Calculated properties

[PET-OMAD-S (machine-learned potential)] Al3PAs2 (I-4m2, no. 119) (remark: without LO-TO splitting): maximum zone-center phonon frequency (no LO-TO splitting) = 419 cm-1
[PET-OMAD-S (machine-learned potential)] w-BN (P63mc) (remark: without LO-TO splitting): maximum zone-center phonon frequency (no LO-TO splitting) = 1130 cm-1 [experiment: BN (hexagonal, AA' stacking, P63/mmc): highest zone-centre phonon 1367 cm⁻¹ (infrared spectroscopy)]
[DFT (PBE)] SrSi2 (P-3m1, no. 164) (remark: without LO-TO splitting): maximum zone-center phonon frequency (no LO-TO splitting) = 402 cm-1
[PET-MAD-S 1.6 (machine-learned potential)] ordered Mg0.5Hg0.5S (P-4m2, no. 115) (remark: without LO-TO splitting): maximum zone-center phonon frequency (no LO-TO splitting) = 348 cm-1
[DFT (PBEsol)] SrCd2P2 (P-3m1, no. 164) (remark: without LO-TO splitting): maximum zone-center phonon frequency (no LO-TO splitting) = 256 cm-1
[DFT (PBEsol)] LiPt3 (Pm-3m, no. 221) (remark: without LO-TO splitting): maximum zone-center phonon frequency (no LO-TO splitting) = 386 cm-1
[r2SCAN meta-GGA] B2 CoAl, uniaxially strained by +2.25% along [110] (remark: without LO-TO splitting): maximum zone-center phonon frequency (no LO-TO splitting) = 357 cm-1
[MACE-MPA-0 (machine-learned potential)] TiCuAl2 (P4/mmm, no. 123) (remark: without LO-TO splitting): maximum zone-center phonon frequency (no LO-TO splitting) = 339 cm-1
[PET-OMat-S (machine-learned potential)] VMoN2 (Pmm2, no. 25) (remark: without LO-TO splitting): maximum zone-center phonon frequency (no LO-TO splitting) = 612 cm-1
[r2SCAN meta-GGA] NaCl, -0.75% equibiaxial strain in (001) (remark: without LO-TO splitting): maximum zone-center phonon frequency (no LO-TO splitting) = 192 cm-1 [experiment: NaCl (Fm-3m): highest zone-centre phonon 164 cm⁻¹ (film, far-infrared transmission)]
[Stillinger-Weber (force field)] CdZn2Se2Te (P3m1, no. 156) (remark: without LO-TO splitting): maximum zone-center phonon frequency (no LO-TO splitting) = 314 cm-1
[PET-OMAD-S (machine-learned potential)] WMoC (I-4m2, no. 119) (remark: without LO-TO splitting): maximum zone-center phonon frequency (no LO-TO splitting) = 742 cm-1
[DFT (PBEsol)] CaPd2P2 (I4/mmm, no. 139) (remark: without LO-TO splitting): maximum zone-center phonon frequency (no LO-TO splitting) = 449 cm-1
[MACE-MPA-0+D3(BJ) (machine-learned potential)] ScYAl2N4 (P4mm, no. 99) (remark: without LO-TO splitting): maximum zone-center phonon frequency (no LO-TO splitting) = 788 cm-1
[DFT-LDA] RuCoSi2 (P4/mmm, no. 123) (remark: without LO-TO splitting): maximum zone-center phonon frequency (no LO-TO splitting) = 474 cm-1
[DFT (PBEsol)] RuIrNiAl3 (P4mm, no. 99) (remark: without LO-TO splitting): maximum zone-center phonon frequency (no LO-TO splitting) = 409 cm-1
[PET-OMAD-S (machine-learned potential)] wurtzite BAs (remark: without LO-TO splitting): maximum zone-center phonon frequency (no LO-TO splitting) = 693 cm-1 [experiment: BAs (zinc blende, F-43m): highest zone-centre phonon 697.7 cm⁻¹ (single crystal, Raman spectroscopy)]
[DFT (PBEsol)] AlB2N2P (P3m1, no. 156) (remark: without LO-TO splitting): maximum zone-center phonon frequency (no LO-TO splitting) = 1039 cm-1
[DFT (PBEsol)] alpha-GeTe (R3m, no. 160) (remark: without LO-TO splitting): maximum zone-center phonon frequency (no LO-TO splitting) = 115 cm-1 [experiment: highest zone-centre phonon 123 cm⁻¹ (rhombohedral, A1 mode, Raman)]
[DFT (PBEsol)] Ga3As2Sb (I-4m2, no. 119) (remark: without LO-TO splitting): maximum zone-center phonon frequency (no LO-TO splitting) = 248 cm-1
[PET-OMAD-S (machine-learned potential)] Ti (P6/mmm), at 6 GPa (remark: without LO-TO splitting): maximum zone-center phonon frequency (no LO-TO splitting) = 217 cm-1
[DFT (PBEsol)] A15 V3Pt (Pm-3n) (remark: without LO-TO splitting): maximum zone-center phonon frequency (no LO-TO splitting) = 296 cm-1
[DFT (PBEsol)] Ti2CuGa (I4/mmm, no. 139) (remark: without LO-TO splitting): maximum zone-center phonon frequency (no LO-TO splitting) = 291 cm-1
[DFT (PBEsol)] ordered In0.5Ga0.5N (P3m1, no. 156) (remark: without LO-TO splitting): maximum zone-center phonon frequency (no LO-TO splitting) = 646 cm-1